Calculated properties

According to DFT (PBEsol), Ir2PtPdSi4 (space group Pm) (-0.8% biaxial strain in the (001) plane) has a volume per atom of 14.3 Å³/atom.

As measured, SiS2 (I-42d) has a volume of 21.34 Å³/atom (diffraction). At the DFT (LDA) level, tetragonal SiS2 (space group I-42d) shows a volume per atom of 20.8 Å³/atom.

In experiments on unstrained Tl (P63/mmc), the volume is 28.57 Å³/atom (297 K, diffraction). At the DFT (r2SCAN) level, hcp Tl (+1% biaxial strain in the (0001) plane) (remark: doubtful: the k-mesh, or the interpolation on it, may be too coarse) shows a volume per atom of 30.6 Å³/atom.

According to DFT (LDA), Sn3Ge3Si4 (space group Imm2) (+0.75% uniaxial strain along [010]) has a volume per atom of 23.9 Å³/atom.

As measured, ScAlO3 (Pnma) at ambient pressure has a volume of 9.30 Å³/atom (283 K, diffraction). At the DFT (PBEsol) level, ScAlO3 (space group R-3) (at 4.5 GPa) shows a volume per atom of 9.8 Å³/atom.

At the PET-OMat-S (machine-learned potential) level, Ga2NP (space group P3m1) (-3% biaxial strain in the (0001) plane) shows a volume per atom of 15.4 Å³/atom.

According to RPBE, CSi5 (space group P3m1) has a volume per atom of 17.4 Å³/atom.

In experiments on unstrained CsAgF3 (I4/mcm), the volume is 17.94 Å³/atom (diffraction). According to WC, CsAgF3 (space group I4/mcm) (+2.4% biaxial strain in the (001) plane) has a volume per atom of 17.8 Å³/atom.